ordered Cd0.75Zn0.25S in P-43m, at 4.5 GPa | PBEsol0 | calculated smallest direct gap 3.007 eV
Co3Fe2 in C2/m | DFT-PBEsol | net magnetic moment 1.93 μB per atom
ordered Sn0.5Ge1.5SiN4 in Pm | MACE-MPA-0 (machine-learned potential) | lowest optical phonon at the zone centre (negative if imaginary) 88.98 cm⁻¹
α-hafnium, -1.5% (10-10) biaxial strain | DFT-PBE | volume 22.2 Å³ per atom [measured: unstrained Hf (P63/mmc): volume = 22.38 Å³/atom (diffraction)]
BaCoLa2O5 in P4/mbm | DFT (r2SCAN) | net magnetic moment 0.00 μB per atom
BiSb in R3m, +1.5% uniaxial strain along [0001] | DFT (LDA) | mean transverse strain -0.368 %
YAlO3 (yttrium orthoaluminate) in R-3c | DFT-PBEsol (remark: doubtful) | static dielectric constant 56.5 [measured: YAlO3 (orthorhombic, Pnma): static permittivity = 16 (at 1 MHz)]
In2YAlN4 in P3m1 | DFT-PBE | volume 15.2 Å³ per atom
Heusler AlRu2Ta in Fm-3m | DFT-PBEsol | calculated band gap 0.00 eV
GeSi5 in Imm2 | MACE-MPA-0 (machine-learned potential) | volume 20.9 Å³ per atom
MoReTe4 in P-6m2, at 2 GPa | rVV10 | lattice constant a 3.615 Å | lattice constant c 13.57 Å | density 8.573 g/cm³ | mean distance to the nearest neighbour 2.741 Å | shortest distance from Mo to its first shell of neighbours 2.762 Å | longest distance from Mo to its first shell of neighbours 2.762 Å
Ge2InSbTe5 in P3m1 | MS2 | density of states within about 0.2 eV of the Fermi level 0.309 states/eV per atom
CHfN4Ti4 in R3m, -2.25% (0001) biaxial strain | AM05 | density of states within about 0.2 eV of the Fermi level 0.336 states/eV per atom
GdGe2LiO6 in C2/c | PBE+U | largest spin moment on one atom 6.840 μB
C2HfSi in R3m, +2.25% (0001) biaxial strain | revPBE | calculated band gap 1.36 eV
ordered Sc0.8Al0.2N in R-3m | PET-OMAD-S (machine-learned potential) (remark: without LO-TO splitting) | highest zone-center phonon frequency 680 cm⁻¹
ordered Hf0.5Zr0.5S2, 2D sheet, strained +6% along both in-plane axes | PBE0@PBE | calculated smallest direct gap 3.546 eV
rocksalt lead telluride in Fm-3m | PET-OMat-S (machine-learned potential) | longitudinal speed of sound in a polycrystal 2.782 km/s | transverse speed of sound in a polycrystal 1.501 km/s | elastic Debye temperature 151.8 K [measured: longitudinal speed of sound = 2807 m/s, transverse speed of sound = 1600 m/s (NaCl type), Debye temperature = 125 K (cubic, single crystal)]
BiO6Pb2Ta in Amm2 | hybrid DFT (HSE06) | calculated band gap 2.65 eV
ordered Ga0.5Al0.5P0.5Sb0.5 in P3m1 | PBE+D3 (remark: doubtful: the gap is so narrow that the bands may be inverted) | mean electron effective mass 0.20 electron masses
As2Ga3P in Imm2 | DFT-PBEsol | bulk modulus 74 GPa
BaSrTi2O6 in Fm-3m, +1.5% biaxial strain in the (110) plane | rigid-ion Morse (force field) | energy relative to the unstrained cell 5.912 meV/atom | mean in-plane stress, positive in tension 4.953 GPa
ordered Ge0.5Si0.5P in Cm | DFT-PBEsol | lattice constant a 6.515 Å | lattice constant b 3.453 Å | lattice constant c 6.535 Å | density 4.079 g/cm³ | mean distance to the nearest neighbour 2.345 Å | β of the conventional cell 115.7 °
TiTa3Co8 in P3m1 | MACE-MPA-0 (machine-learned potential) | elastic constant C44 51.61 GPa